Computed values

In the lab, bulk PbS0.5Se0.5 (alloy, Fm-3m) shows a band gap of 0.33 eV (300 K). When a (11-20)-oriented surface of rhombohedral ordered PbS0.5Se0.5 [R3m, #160] (8.4 Å slab) is calculated with PBEsol, the computed E_gap is 1.1 eV. When orthorhombic HfSO5 [Pnma, #62] is calculated with HSE06@PBE, the computed E_gap is 6.1 eV. When a sheet of BiSbSeTe2 [R3m] (1 layer) is calculated with rev-vdW-DF2, the computed E_gap is 0.7 eV. We ran HSE06@PBE on a (1 0 0)-oriented surface of orthorhombic InAl2As2Sb [Imm2, #44] (6.3 Å slab) and found that its computed E_gap is 0.7 eV. When a (0 1 0)-oriented surface of orthorhombic CdHgZnS3 [Imm2, #44] (5.9 Å slab) is calculated with PBE0@PBE, the computed E_gap is 3.1 eV. When monoclinic ordered In0.8Ga0.2P0.6As0.4 [Cm, #8] is calculated with PBEsol, the computed E_gap is 0.0 eV. We ran PBE on a (11-20)-oriented surface of rhombohedral ordered Ga0.4Al0.6As0.8Sb0.2 [R3m, #160] (4.1 Å slab) and found that its computed E_gap is 1.7 eV. We ran AM05 on tetragonal CaMgH4 [I4_1md, #109] and found that its computed E_gap is 3.0 eV.